DFT results

| crystal | space group | case | theory | result | experimental value |
|---|---|---|---|---|---|
| Al2CuN4V | #121 | - | r2SCAN+rVV10 | magnetic moment per atom 0.00 Bohr magnetons per atom | - |
| C5CrTi4 | #87 | - | r2SCAN | maximum local magnetic moment 1.71 μB; saturation magnetic polarisation J_s 0.00 T; absolute value of the spin polarization at E_F 0.00 %; lowest energy among non-FM spin configurations, referenced to FM -58 meV per magnetic atom | - |
| Ba2FeTaO6 | P4/mmm | (111) surface | r2SCAN+U | γ_surf 1.29 J m-2 | - |
| Fe5Pt4 | I4/mmm | - | r2SCAN | mass per unit volume 14.18 g/cc; E_compound − E_competing phases 61 meV per atom; cohesive energy of the solid 5.37 eV/atom; total DOS at the Fermi energy 0.59 per eV per atom | - |
| Y7AlW8O32 | Fmmm | - | r2SCAN+U | mass per unit volume 7.20 g/cc; E_compound − E_competing phases 85 meV per atom | - |
| Cu10Ge4NiZn | #11 | - | HSE06 | formation enthalpy -0.05 eV/atom | - |
| Sr2Ta2O7 | Cmc21 | - | r2SCAN+rVV10 | atomic volume 13.8 Å^3/atom | volume = 13.84 Å³/atom (diffraction) |
| AlLiN4PY | #82 | - | a calculation of Ce³⁺'s light (r2SCAN+U ΔSCF and a learned potential's force constants) | width per band of the emission doublet of trivalent cerium at room temperature 186 meV | - |